Cu1 Mg1 Pd2 [Fm-3m]; HSE06 (remark: without LO-TO splitting); highest optical phonon frequency at Γ: 277 cm-1
Cl3 H4 N1 Sn1 [R3]; MACE-MPA-0 (machine-learned potential) (remark: without LO-TO splitting); highest optical phonon frequency at Γ: 3262 cm-1
Ca4 Cl1 H1 N2 [R-3m]; r2SCAN (remark: without LO-TO splitting); highest optical phonon frequency at Γ: 834 cm-1
O4 Pb1 Sr3 [Amm2], (100)-plane biaxial strain: +4.5%; r2SCAN (remark: without LO-TO splitting); highest optical phonon frequency at Γ: 317 cm-1
As1 B2 P1 [P-4m2]; r2SCAN (remark: without LO-TO splitting); highest optical phonon frequency at Γ: 767 cm-1
Mg2HgO3 [P4/nmm]; PET-OMat-S (machine-learned potential) (remark: without LO-TO splitting); highest optical phonon frequency at Γ: 622 cm-1
B-type Lu$_2$O$_3$; PBEsol (remark: without LO-TO splitting); highest optical phonon frequency at Γ: 629 cm-1; vs experiment: Lu2O3 (Ia-3): highest zone-centre phonon 612 cm⁻¹ (Raman)
Hf1 O4 Sn1 [P2$_1$/m]; PET-OMAD-S (machine-learned potential) (remark: without LO-TO splitting); highest optical phonon frequency at Γ: 681 cm-1